DFT results

According to DFT-PBE, Zr3SrBa2O9 in #164 has a crystallographic density D_x of 5.761 g/cm3, an average nearest-neighbor distance ⟨d_NN⟩ of 2.279 angstrom, a lattice parameter a of 5.964 angstrom, a unit-cell parameter c of 7.299 angstrom and a ⟨d_NN⟩ (Zr site, 6-fold coordination) of 2.108 angstrom.
According to DFT-r2SCAN, TaZrTi2N4 in C2/m has a crystallographic density D_x of 8.440 g/cm3, an average nearest-neighbor distance ⟨d_NN⟩ of 2.131 angstrom, a lattice parameter a of 10.24 angstrom, a b-axis length of 3.083 angstrom, a unit-cell parameter c of 5.367 angstrom and a conventional-cell β of 100.1 degrees.
According to DFT-PBEsol, hcp Sc has a crystallographic density D_x of 3.157 g/cm3, an average nearest-neighbor distance ⟨d_NN⟩ of 3.168 angstrom, a lattice parameter a of 3.279 angstrom, a unit-cell parameter c of 5.079 angstrom and a ⟨d_NN⟩ (Sc site, 12-fold coordination) of 3.223 angstrom. Experimentally, it has a density of 2.985 g/cm³ (hcp) and a = 3.309, c = 5.268 Å (α, 298 K).
According to DFT-PBEsol, GeTiO3 in #99 has a crystallographic density D_x of 4.535 g/cm3, an average nearest-neighbor distance ⟨d_NN⟩ of 1.905 angstrom, a lattice parameter a of 3.719 angstrom, a unit-cell parameter c of 4.460 angstrom and a ⟨d_NN⟩ (Ge site, 8-fold coordination) of 2.497 angstrom.
At the DFT-PBE level, GeZr3O8 in #21 shows a crystallographic density D_x of 4.814 g/cm3, an average nearest-neighbor distance ⟨d_NN⟩ of 1.999 angstrom, a lattice parameter a of 5.574 angstrom, a b-axis length of 10.51 angstrom, a unit-cell parameter c of 5.587 angstrom and a ⟨d_NN⟩ (Ge site, 6-fold coordination) of 1.953 angstrom.
According to DFT-PBEsol, CrAuS2 in #166 (remark: not the ground state) has a crystallographic density D_x of 7.912 g/cm3, an average nearest-neighbor distance ⟨d_NN⟩ of 2.477 angstrom, a lattice parameter a of 3.417 angstrom, a unit-cell parameter c of 19.50 angstrom and a ⟨d_NN⟩ (Au site, 6-fold coordination) of 2.740 angstrom. Measurements on it find a = 3.502, c = 21.531 Å (powder X-ray diffraction).
According to PBE+D3(BJ), Mo4S3 in #166 has a crystallographic density D_x of 7.488 g/cm3, an average nearest-neighbor distance ⟨d_NN⟩ of 2.431 angstrom, a lattice parameter a of 3.056 angstrom, a unit-cell parameter c of 39.48 angstrom and an average S-site bond length (first coordination sphere) of 2.477 angstrom.
At the DFT-PBE level, Pb2HfZrO6 in P4/mmm shows a crystallographic density D_x of 8.933 g/cm3, an average nearest-neighbor distance ⟨d_NN⟩ of 2.252 angstrom, a lattice parameter a of 4.169 angstrom, a unit-cell parameter c of 8.342 angstrom and a ⟨d_NN⟩ (Zr site, 6-fold coordination) of 2.090 angstrom.
According to DFT-PBE, Co8TiNb2Ta in #156 has a crystallographic density D_x of 9.706 g/cm3, an average nearest-neighbor distance ⟨d_NN⟩ of 2.489 angstrom, a lattice parameter a of 4.763 angstrom, a unit-cell parameter c of 7.715 angstrom and a ⟨d_NN⟩ (Ti site, 16-fold coordination) of 2.809 angstrom.
At the DFT-PBE level, rock salt AlAs in #225 shows a crystallographic density D_x of 4.537 g/cm3, an average nearest-neighbor distance ⟨d_NN⟩ of 2.652 angstrom, a lattice parameter a of 5.304 angstrom and a ⟨d_NN⟩ (As site, 12-fold coordination) of 3.201 angstrom. Experiment gives AlAs (cubic, F-43m) a density of 3.76 g/cm³ (300 K).
According to DFT-PBEsol, cubic ZnRbF3 (+2% biaxial strain parallel to (110)) has a crystallographic density D_x of 4.877 g/cm3, an average nearest-neighbor distance ⟨d_NN⟩ of 2.224 angstrom, a minimum distance from F to its nearest neighbors of 2.056 angstrom, a longest center-to-vertex distance in the F coordination polyhedron of 2.093 angstrom and a strain perpendicular to the (110) plane of -1.611 %.
According to DFT-r2SCAN, Hg2SrPAs in #99 has a crystallographic density D_x of 7.007 g/cm3, an average nearest-neighbor distance ⟨d_NN⟩ of 2.762 angstrom, a lattice parameter a of 4.454 angstrom, a unit-cell parameter c of 7.105 angstrom and a ⟨d_NN⟩ (Hg site, 8-fold coordination) of 2.974 angstrom.
At the DFT-PBEsol level, PtNi3Si4 in Pm shows a crystallographic density D_x of 7.953 g/cm3, an average nearest-neighbor distance ⟨d_NN⟩ of 2.301 angstrom, a lattice parameter a of 5.249 angstrom, a b-axis length of 3.386 angstrom, a unit-cell parameter c of 5.680 angstrom and a conventional-cell β of 90.25 degrees.
According to DFT-PBEsol, spinel MnO2 (-2.25% biaxial strain parallel to (001)) has a crystallographic density D_x of 4.594 g/cm3, an average nearest-neighbor distance ⟨d_NN⟩ of 1.887 angstrom, a minimum distance from Mn to its nearest neighbors of 1.887 angstrom, a longest center-to-vertex distance in the Mn coordination polyhedron of 1.905 angstrom and a strain perpendicular to the (001) plane of 1.994 %. As measured, unstrained MnO2 (rutile, P42/mnm) has a density of 5.026 g/cm³.
According to DFT-PBEsol, fluorite CdF2 in Fm-3m (-2.4% biaxial strain in the (001) plane) has a crystallographic density D_x of 6.589 g/cm3, an average nearest-neighbor distance ⟨d_NN⟩ of 2.310 angstrom, a minimum distance from Cd to its nearest neighbors of 2.310 angstrom, a longest center-to-vertex distance in the Cd coordination polyhedron of 2.310 angstrom and a strain perpendicular to the (001) plane of 1.997 %. Experiment gives unstrained CdF2 (Fm-3m) a density of 6.382 g/cm³ (293 K, given as specific gravity).
At the DFT-PBEsol level, LuGaAl2O6 in C2/m shows a crystallographic density D_x of 5.725 g/cm3, an average nearest-neighbor distance ⟨d_NN⟩ of 1.847 angstrom, a lattice parameter a of 10.82 angstrom, a b-axis length of 3.291 angstrom, a unit-cell parameter c of 6.759 angstrom and a conventional-cell β of 107.9 degrees.